rhombohedral Co5In2Ni (R3m, rhombohedral) (+2% equibiaxial strain in (10-10), other strain components zero) was studied in hybrid DFT (HSE06) (remark: doubtful: the cells may be in different spin or electronic states, so their differences needn't come from the stated change), where its net spin moment equals 1.38 Bohr magnetons per atom. Within DFT (r2SCAN), tetragonal Co4AgPd (P4/mmm, tetragonal) is found to have a net spin moment of 1.29 Bohr magnetons per atom. Within v2-sregTM, tetragonal LaNiNb2O7Br (P4/mmm, tetragonal) is found to have a computed bandgap energy of 0.00 eV. hexagonal Hf6MnAs2 (P-62m, hexagonal) was studied in PET-OMat-S (machine-learned potential), where its volume equals 18.9 Å^3/atom. Within PET-OMAD-S (machine-learned potential), monoclinic Cu2CdSnS3Se (Cc, monoclinic) is found to have an isotropic shear modulus μ (Hill approximation) of 16.86 GPa, a VRH Young's modulus of 46.40 GPa, a maximum zone-centre phonon frequency ω_max of the modelled cell of 318.8 1/cm, an E − E(Cm order, 67% unlike pairs) of 70.34 meV atom⁻¹, a polycrystalline Poisson's ratio ν (Hill average) of 0.376 and a polycrystalline longitudinal sound velocity of 4.058 km s⁻¹. Within SCAN+rVV10, trigonal ScSiTe3 (P-31m, trigonal) is found to have a formation energy from the elements of -0.74 eV/atom. Nb3Cu2Al4 (C2/m) was studied in PET-OMAD-S (machine-learned potential), where its wavenumber of the lowest-lying optical phonon at the Brillouin zone centre (negative if imaginary) equals 46.23 1/cm. Within DFT (LDA), orthorhombic Fe3Pd5 (Cmmm, orthorhombic) (AFM, alternating (100) planes) (remark: doubtful: it includes the strain energy of another functional's geometry) is found to have a relative energy vs. the run started from ferromagnetic order of 30.01 meV per Fe atom. Within MACE-MPA-0 (machine-learned potential), tetragonal Sc2CoIn (P4/mmm, tetragonal) is found to have an isotropic shear modulus μ (Hill approximation) of 37.28 GPa, a VRH Young's modulus of 97.52 GPa, an elastic stiffness c11 of 144.8 GPa, an elastic stiffness c12 of 38.82 GPa, an elastic stiffness c13 of 74.52 GPa and an elastic stiffness c33 of 98.09 GPa. 2H-ScCuO2 (P63/mmc, hexagonal) (+1.5% axial strain along [0001] at fixed cross-section) was studied in HLE17, where its CBM effective mass equals 0.73 mₑ. Co3FePdNi3 (P4mm) was studied in MACE-MPA-0 (machine-learned potential), where its volume equals 11.7 Å^3/atom. triclinic Li7Al (P-1, triclinic) (same cell size and shape as Ag7Al) was studied in MS-B86bl, where its density of states within about 0.2 eV of the Fermi energy equals 0.349 states/eV per atom. perovskite potassium zinc fluoride (Pm-3m, cubic) ((110) plane strained biaxially by -1.2%) was studied in GW (G₀W₀@PBE), where its computed bandgap energy equals 7.57 eV. UAs (P63/mmc) was studied in hybrid DFT (HSE06), where its volume equals 32.4 Å^3/atom. When UAs (Fm-3m) is measured, the volume is 23.96 Å³/atom (diffraction). Within r2SCAN+SOC, La4SnPTe2 (P2/m) is found to have a density of states within about 0.2 eV of the Fermi energy of 0.349 states/eV per atom. hexagonal Nb3AlN2 (P63/mmc, hexagonal) ((0001) plane strained biaxially by -2%) was studied in SevenNet-0 (machine-learned potential), where its strain energy per atom equals 1.493 meV atom⁻¹ and its direction-averaged in-plane stress σ_ip (positive for tension) equals -0.782 GPa. Within DFT (PBEsol), tetragonal SrMnP (P4/nmm, tetragonal) (at 4.5 gigapascals) is found to have a net spin moment of 0.52 Bohr magnetons per atom. Within DFT (PBEsol), rhombohedral RbRhS2 (R3m, rhombohedral) is found to have a hole eff. mass (directional harmonic avg.) of 1.240 mₑ, an isotropic shear modulus μ (Hill approximation) of 36.81 GPa, a VRH Young's modulus of 94.23 GPa, an elastic stiffness c11 of 138.8 GPa and an elastic stiffness c12 of 54.22 GPa. Within GLLB-SC, tetragonal MgCd6ZnS8 (P-42m, tetragonal) (at 1 gigapascals) is found to have a CBM effective mass of 0.20 mₑ. monoclinic Ta2NbW8 (C2/m, monoclinic) (at 3 gigapascals) was studied in DFT (PBEsol), where its density of states within about 0.4 eV of the Fermi energy equals 0.417 states/eV per atom. Pb3ZnSe4 (R-3m) was studied in DFT (PBEsol), where its volume equals 25.7 Å^3/atom. Within DFT (PBEsol), orthorhombic SrNiS2O (Cmcm, orthorhombic) is found to have a formation energy from the elements of -1.19 eV/atom. monoclinic Au3Pd7 (C2/m, monoclinic) was studied in DFT (PBEsol), where its volume equals 15.3 Å^3/atom. monoclinic Co6Ag (C2/m, monoclinic) (same cell size and shape as Co6Cu) was studied in DFT (r2SCAN), where its density of states within about 0.2 eV of the Fermi energy equals 0.747 states/eV per atom, its spin polarization near the Fermi level equals -66.58 % and its maximum spin magnetic moment on a single atom equals 1.869 μ_B.